Calculations on Cd₂HgO₃ (space group C2/m, No. 12) with DFT (PBEsol) yield a volume of 13.5 Å³/atom. With DFT (PBEsol), we obtain for C₃CoNP₂Sr₃ (space group Pm, No. 6) a formation energy of -0.34 eV/atom. Calculations on Al₃Hf₂Ru (space group P6₃/mmc, No. 194) with AM05 yield a volume of 16.4 Å³/atom. Calculations on Lu₂O₅Sr₂ (space group P4/mmm, No. 123) with HISS+SOC (remark: doubtful: the cell is unstable against strain in DFT) yield an elastic constant C11 of 159.7 GPa, an elastic constant C12 of 174.5 GPa, an elastic constant C13 of 62.58 GPa, an elastic constant C33 of 146.6 GPa and an elastic constant C44 of 34.35 GPa. Calculations on rock-salt KBr (space group Fm-3m) (-3% uniaxial strain along [111]) with DFT (r2SCAN) yield a calculated smallest direct gap of 5.057 eV. Experimentally, unstrained KBr (Fm-3m) has a band gap of 7.4 eV. Calculations on Al₂As₃In₂P (space group Cmmm, No. 65) with DFT (r2SCAN) yield a volume of 20.3 Å³/atom. Calculations on Pb2Cd2SnSe5 (space group P-1) with DFT (PBEsol) yield a volume of 25.5 Å³/atom. With hybrid DFT (HSE06), we obtain for BeMgS₆Zn₄ (space group Cm, No. 8) (+1% axial strain in the [100] direction) a calculated smallest direct gap of 3.823 eV, a hole mass (harmonic mean over directions) of 0.602 m_e, an energy relative to the unstrained cell of 0.506 meV/atom and a uniaxial stress, positive in tension of 0.923 GPa. With PET-OMAD-S (machine-learned potential), we obtain for Pb₅SeTe₅Zn (space group P3m1, No. 156) a volume of 30.7 Å³/atom. Calculations on BiHInRb (space group R3m, No. 160) with hybrid DFT (HSE06) yield a calculated smallest direct gap of 0.420 eV. With B1WC, we obtain for delafossite CuO₂Y (space group R-3m, No. 166) (under biaxial strain of +2.4% in the (10-10) plane) a calculated band gap of 3.74 eV. When unstrained CuO2Y (phase not stated) is measured, the optical gap is 3.5 eV. Calculations on CInNbSc (space group P-3m1, No. 164) with DFT (PBEsol) (remark: without LO-TO splitting) yield a highest zone-center phonon of 629 cm-1. With WC, we obtain for Ag₂Se₄SnSr (space group I-42m, No. 121) a formation energy of -0.67 eV/atom. With hybrid DFT (HSE06), we obtain for MnSnSr (space group P4/nmm, No. 129) (at p = 1.5 GPa) a largest spin moment on one atom of 4.307 μB. Calculations on FeMnNbSc (space group P-43m, No. 215) with TM yield a magnetic moment of 0.02 μB/atom. With DFT (PBEsol), we obtain for GeNi₂O₄ (space group Fd-3m, No. 227) a volume of 9.8 Å³/atom. With rev-vdW-DF2, we obtain for Co2CrS4 (space group I-42m) a density of states within about 0.2 eV of the Fermi level of 0.805 states/eV per atom, a spin polarisation near the Fermi level of 32.16 % and a largest spin moment on one atom of 0.638 μB. Calculations on CoIrNi2Si4 (space group Pmm2) with DFT (PBEsol) yield a density of 8.473 g/cm³, a mean distance to the nearest neighbour of 2.326 Å, a lattice constant a of 2.884 Å, a lattice constant b of 3.391 Å, a lattice constant c of 9.637 Å and a mean distance from the Ir site to its 10 nearest neighbours of 2.590 Å. Calculations on Se₆SrZn₅ (space group C2/m, No. 12) with DFT (r2SCAN) yield a hole mass (harmonic mean over directions) of 0.832 m_e. Calculations on Ga₂MnSe₄ (space group I-4, No. 82) (-0.5% axial strain in the [001] direction) with hybrid DFT (HSE06) yield a largest spin moment on one atom of 4.494 μB, a median energy of the optical transitions of 6.358 eV, an energy relative to the unstrained cell of 0.056 meV/atom and a uniaxial stress, positive in tension of -0.156 GPa. Measurements on unstrained Ga2MnSe4 (I-4) find an ordered moment of 4.8 μB (for Mn, neutron powder diffraction at 4.2 and 3 K). Calculations on AsIn₈N₄P₂Sb (space group Cm, No. 8) with hybrid DFT (HSE06) yield a volume of 21.3 Å³/atom. With DFT (PBEsol), we obtain for RuNi3Cu2 (space group P3m1) a density of states within about 0.2 eV of the Fermi level of 1.283 states/eV per atom, a spin polarisation near the Fermi level of -35.60 %, a largest spin moment on one atom of 0.576 μB, a magnetocrystalline anisotropy (positive for an easy axis) of -0.022 meV/atom, a magnetocrystalline anisotropy per volume (positive for an easy axis) of -0.306 MJ/m³ and an orbital moment of the most magnetic element of 0.038 μB. Calculations on MnCo2B4 (space group Immm) (spins up-down-up-down) with DFT (PBEsol) yield a lattice constant a of 2.901 Å, a lattice constant b of 2.949 Å, a lattice constant c of 12.21 Å, a density of 6.869 g/cm³ and a mean distance to the nearest neighbour of 1.886 Å. Calculations on Ag₂CuN (space group C2/m, No. 12) (with the lattice vectors of CuAg₂O) with DFT (PBEsol) yield a density of states within about 0.2 eV of the Fermi level of 0.479 states/eV per atom. Calculations on LaMg₂O₆Ta (space group R-3, No. 148) (at p = 2.5 GPa) with HSE06+BSE (remark: doubtful) yield a binding energy of the lowest direct exciton of 1.023 eV, an energy of the lowest bright exciton of 5.079 eV, an onset of strong absorption (10 per μm) of 4.927 eV, a reflectance at 589 nm of 12.67 % and a refractive index at 589 nm of 2.105. With PBEsol+DMFT, we obtain for Cu₂PbRhSc₄ (space group R-3m, No. 166) (with the lattice vectors of Sc₄RhCu₂Ga) a largest lasting moment of a d shell in the paramagnet of 0.032 μB, a largest instantaneous moment of a d shell of 1.191 μB and a mass enhancement of the quasiparticles of 1.004. Calculations on PbSrNBr (space group R3m) with rev-vdW-DF2 yield a volume of 24.2 Å³/atom. Calculations on C₂F₆O₆S₂Zn (space group R-3, No. 148) with r2SCAN+D3(BJ) yield a formation energy of -1.59 eV/atom. Calculations on ZrPo (space group P63/mmc) with N12 yield a mean Fermi velocity of 1.808 10⁵ m/s. Calculations on TaMo2W3Al2 (space group C2) (-0.5% biaxial strain in the (001) plane) with DFT (PBEsol) yield a calculated band gap of 0.00 eV. Calculations on LiHg2GaTe4 (space group I-4) with MACE-MPA-0 (machine-learned potential) (remark: without LO-TO splitting) yield a highest zone-center phonon of 291 cm-1. With HSEsol, we obtain for Al₂CuIr (space group Cmme, No. 67) (-2.4% axial strain in the [010] direction) a volume of 12.9 Å³/atom.